{"compound": "shandite-type Co3Sn2S2", "method": "PBE+D3", "local spin moment on Co [μB]": 0.35, "lab value": "ordered moment = 0.269 μB (rhombohedral shandite-type kagome, for Co, 2 K, neutron powder diffraction)"}
{"compound": "B2 Co3 Lu1", "space_group": "P6/mmm", "method": "vdW-DF-cx", "local spin moment on Co [μB]": 0.00}